Q: What does r²SCAN give for GeSi7 (Pm) (-1.2% uniaxial strain along [001])?
A: The lattice constant a is 6.371 Å, the lattice constant b is 3.860 Å, the lattice constant c is 6.582 Å, the density is 2.762 g/cm³, the mean distance to the nearest neighbour is 2.344 Å and the shortest distance from Ge to its first shell of neighbours is 2.377 Å.

Q: What does PBE+U give for Ga1 Li2 Ni3 O6 (C2)?
A: The largest spin moment on one atom is 1.750 μB.

Task: estimate the HSE06@PBE result for Al1 Ga5 N6 (P3m1).
Answer: theoretical band gap 3.03 eV

Task: estimate the HSEsol result for a freestanding sheet of S1 Se1 Sn1.
Answer: electron affinity 5.18 eV

Q: What does PBE give for ordered GeS₀.₅Se₀.₅ (R3̄m)?
A: The density is 5.002 g/cm³, the mean distance to the nearest neighbour is 2.752 Å, the lattice constant a is 3.919 Å, the lattice constant c is 19.19 Å and the mean distance from the Ge site to its 6 nearest neighbours is 2.771 Å.

Q: What does rev-vdW-DF2 give for ordered SnMoS₀.₅Se₃.₅ (P3m1) (biaxially strained by +1.6% in the (112̄0) plane, cell otherwise fixed)?
A: The mean distance to the nearest neighbour is 2.644 Å, the shortest distance from Mo to its first shell of neighbours is 2.484 Å and the longest distance from Mo to its first shell of neighbours is 2.609 Å.

Q: What does PBE+D3(BJ) give for Bi₂Se₃ (bismuth selenide) (Pnma) (ε_biax = -0.8% in the (010) plane)?
A: The energy relative to the unstrained cell is 0.711 meV/atom and the mean in-plane stress, positive in tension is -0.516 GPa.

Task: estimate the GW (G0W0@PBE) result for α-tin selenide (Pnma) (uniaxially strained by +0.75% along [010]) (remark: doubtful: the k-points may have missed a band edge, or a crossing of bands).
Answer: theoretical band gap 0.86 eV
Experimentally, unstrained SnSe (orthorhombic GeS type, Pnma) has a band gap of 0.9 eV.

Task: estimate the PET-OMAD-S (machine-learned potential) result for ordered Ga₀.₅Al₀.₅Bi (P3m1) (ε_biax = +2% in the (0001) plane).
Answer: energy relative to the unstrained cell 6.740 meV/atom and mean in-plane stress, positive in tension 1.637 GPa

Task: estimate the HSEsol result for K1 Li1 Te1 (P4/nmm) (ε_biax = +3% in the (001) plane).
Answer: theoretical band gap 3.21 eV

Q: What does r²SCAN give for BaFCl (P4/nmm) (on the lattice of SrFCl)?
A: The lowest optical phonon at the zone centre (negative if imaginary) is 87.64 cm⁻¹.

Task: estimate the PBE result for ordered CdSe₀.₄Te₀.₆ (I4̄m2) (under 2 GPa pressure).
Answer: theoretical smallest direct gap 0.542 eV

Q: What does MACE-MPA-0 (machine-learned potential) give for L12 TiPt3 (Pm-3m) (+1.2% biaxial strain in the (001) plane)?
A: The volume is 15.5 Å³/atom.
As measured, unstrained TiPt3 (Pm-3m) has a volume of 14.80 Å³/atom (diffraction).

Q: What does SevenNet-0 (machine-learned potential) give for Au (I4/mmm)?
A: The elastic constant C11 is 109.9 GPa, the elastic constant C12 is 124.9 GPa, the elastic constant C13 is 126.0 GPa, the elastic constant C33 is 189.6 GPa and the elastic constant C44 is 18.60 GPa.

Task: estimate the LDA result for Bi1 C2 V1 (P6₃mc) (ε_biax = -1.2% in the (0001) plane).
Answer: theoretical band gap 0.22 eV

Q: What does PBE give for Si2 Sn1 (C2/m) (uniaxially strained by +1% along [001])?
A: The theoretical band gap is 0.00 eV.

Task: estimate the r²SCAN+rVV10 result for ordered Zr₀.₅Ti₀.₅Ge (Cmmm).
Answer: density of states within about 0.2 eV of the Fermi level 0.405 states/eV per atom and mean Fermi velocity 3.744 10⁵ m/s

Q: What does HSEsol give for Ge2 Sc2 Te5 (P3̄m1)?
A: The theoretical smallest direct gap is 1.042 eV.

Task: estimate the PBE result for Zr2VRu3Si3 (Amm2) (+1.8% shear strain between [100] and [010]).
Answer: mean distance to the nearest neighbour 2.520 Å, shortest distance from V to its first shell of neighbours 2.554 Å and longest distance from V to its first shell of neighbours 3.046 Å

Task: estimate the PBEsol result for L12 TaIr₃ (Pm3̄m).
Answer: elastic constant C44 277.5 GPa, Poisson's ratio (Hill average) 0.237, longitudinal speed of sound in a polycrystal 5.535 km/s, transverse speed of sound in a polycrystal 3.248 km/s and elastic Debye temperature 438.2 K

Task: estimate the PBEsol result for Sr₂AlTaO₆ (strontium aluminum tantalate) (P4/mmm) (ε_biax = +1.5% in the (110) plane).
Answer: energy relative to the unstrained cell 5.454 meV/atom and mean in-plane stress, positive in tension 5.001 GPa

Task: estimate the rVV10 result for C15 TaV₂.
Answer: density of states within about 0.2 eV of the Fermi level 1.319 states/eV per atom

Q: What does LDA give for C1 N2 Nb1 W2 (P6̄m2) (ε = +2.4% along [0001], all other strain components zero)?
A: The mean distance to the nearest neighbour is 2.196 Å, the shortest distance from Nb to its first shell of neighbours is 2.243 Å and the longest distance from Nb to its first shell of neighbours is 2.243 Å.

Task: estimate the PBEsol result for ordered AuCl₀.₅Br₀.₅ (P4/mmm).
Answer: lowest optical phonon at the zone centre (negative if imaginary) -119.5 cm⁻¹